Benchmark for NaSr4B3N6 (Im-3m)

Volume
- calculated, LAK: 15.56 Å³/atom
- calculated, DFT (PBEsol): 14.98 Å³/atom
- calculated, SG4: 15.04 Å³/atom
- calculated, HSE06 hybrid DFT: 15.3 Å³/atom
- calculated, DFT (PBE): 15.57 Å³/atom
- calculated, r2SCAN meta-GGA: 15.28 Å³/atom
- calculated, DFT-LDA: 14.62 Å³/atom
- calculated, HISS: 15.16 Å³/atom
- calculated, r²SCAN+rVV10: 15.11 Å³/atom
- calculated, WC: 15.13 Å³/atom
- calculated, rVV10: 15.51 Å³/atom
- calculated, PET-OMAD-S (machine-learned potential): 15 Å³/atom
- calculated, PET-OMat-S (machine-learned potential): 15.67 Å³/atom
- experiment: 15.48 Å³/atom (diffraction)

Density
- calculated, r²SCAN+rVV10: 3.85 g/cm³
- calculated, DFT (PBEsol): 3.88 g/cm³
- calculated, DFT (PBE): 3.73 g/cm³
- calculated, r2SCAN meta-GGA: 3.8 g/cm³
- experiment: 3.754 g/cm³ (cubic, calculated from X-ray cell)

Lattice constant a
- calculated, r2SCAN meta-GGA: 7.536 Å
- experiment: 7.568 Å (X-ray diffraction)